First-principles data

In experiments on C4H12Al2B12Cl12 (P21/c), a = 8.907, b = 10.447, c = 14.033 Å (single crystal, 100 K, single-crystal X-ray diffraction, on the paper's own axes). HSE06+D3 gives monoclinic C4H12Al2B12Cl12 (P2_1/c) (at 2 gigapascals) a unit-cell edge length a of 8.598 Å, a lattice parameter b of 9.946 Å, a c lattice constant of 13.43 Å, a crystallographic density Dx of 1.947 g/cc, an average nearest-neighbour interatomic distance of 1.515 Å and a d_min(B–first shell) of 1.738 Å.
SevenNet-0 (machine-learned potential) gives trigonal Cu3Ni6PdSn2 (P-3m1) an E_f of -0.08 eV/atom.
r²SCAN gives cubic FeMo3 (Pm-3n) (in the V3Fe lattice) a bulk modulus B of 494 GPa.
PET-OMat-S (machine-learned potential) gives LiGeP (R3m) a bulk modulus B of 35 GPa.
HISS predicts that orthorhombic Cu2Ga3NiSc2Zr (Amm2) has a computed electronic band gap of 0.00 eV.
PBEsol gives VTa2Se4 (C2/m) a magnetic moment of 0.31 μB/atom.
LDA gives trigonal CeLi2N2 (P-3m1) a computed electronic band gap of 1.15 eV.
HSE06 gives Ag2Cu3 (R-3m) a volume of 14.5 Å³/atom.
HSE06 predicts that trigonal MoN2Ta3 (P-3m1) (P-3m1-type order, 12% pairs of dissimilar atoms) has a near-Fermi-level density of states (DOS, window half-width ≈ 0.4 eV) of 0.423 states/eV per atom.
r²SCAN predicts that orthorhombic C2NbZr2 (Immm) has an E_f of -0.78 eV/atom.
In the lab, Bi2SeTe2 (R-3m) shows a formation enthalpy of -102 kJ/mol (at 298 K, by electromotive force measurements). r²SCAN predicts that tetradymite-type Bi2SeTe2 (R-3m) (remark: doubtful: it includes the strain energy of another functional's geometry) has an E_f of -0.34 eV/atom.
PBEsol gives orthorhombic AuCeOS (Cmme) (strained +3.6% in shear between [010] and [001]) (remark: doubtful) a near-Fermi-level density of states (DOS, window half-width ≈ 0.2 eV) of 1.748 states/eV per atom.
PBEsol gives orthorhombic As2CrMn (Pmn2_1) a polycrystalline P-wave velocity of 6.059 km s⁻¹, a polycrystalline transverse sound velocity of 3.541 km s⁻¹ and a ΘD (elastic) of 487.7 K.
PBEsol gives B2PAs (P3m1) (remark: without LO-TO splitting) an ω_max(Γ) of 762 1/cm.
GAM predicts that cubic HgSnSr2 (Pm-3m) (remark: doubtful: it includes the strain energy of another functional's geometry) has an E_f of -0.29 eV/atom.
HSE12s gives hexagonal AsC2SnTa4 (P-6m2) (+2.4% (0001) biaxial strain) a computed electronic band gap of 0.00 eV.
M06-HF gives monoclinic I4InO12Rb (C2) a computed electronic band gap of 11.11 eV.
PBEsol+DMFT gives tetragonal ordered MnS0.5Se0.5 (I4_1/amd) (in the Mg2SSe lattice) a computed electronic band gap of 0.98 eV.
SevenNet-l3i5 (machine-learned potential) predicts that tetragonal CoIrSi (P4/nmm) (remark: without LO-TO splitting) has an ω_max(Γ) of 454 1/cm.
LDA predicts that monoclinic AlGaSe2Te2Zn (C2) (remark: doubtful: it includes the strain energy of another functional's geometry) has an E_f of -0.52 eV/atom.
OFR2 gives tetragonal CaPt4Sb4Sr (P4mm) (+1.5% (001) biaxial strain) (remark: doubtful) a near-Fermi-level density of states (DOS, window half-width ≈ 0.2 eV) of 0.510 states/eV per atom and a total energy per atom referenced to zero strain of 2.511 meV/atom.
MACE-MPA-0 (machine-learned potential) gives tetragonal AlCu4GaMnZn (P4/mmm) a second-order elastic constant C44 of 79.92 GPa, a Voigt-Reuss-Hill Poisson ratio ν_VRH of 0.379, a polycrystalline P-wave velocity of 4.505 km s⁻¹, a polycrystalline transverse sound velocity of 1.986 km s⁻¹ and a ΘD (elastic) of 282.5 K.
PBEsol gives tetragonal MoRh4Ti5 (P4/mmm) an E_f of -0.66 eV/atom.
RPA@r²SCAN predicts that zinc selenide (initial space group R3m) has a ΔE relative to the B1 phase of -308.3 meV/atom.